{"compound": "Ag", "space_group": "Fm-3m", "method": "GFN1-xTB (tight binding)", "volume [Å³ per atom]": 18.9, "experimental value": "volume 17.05 Å³/atom (293 K, diffraction)"}
{"compound": "PrCo10Pb3C", "space_group": "Fmm2", "method": "PBE", "volume [Å³ per atom]": 14.7}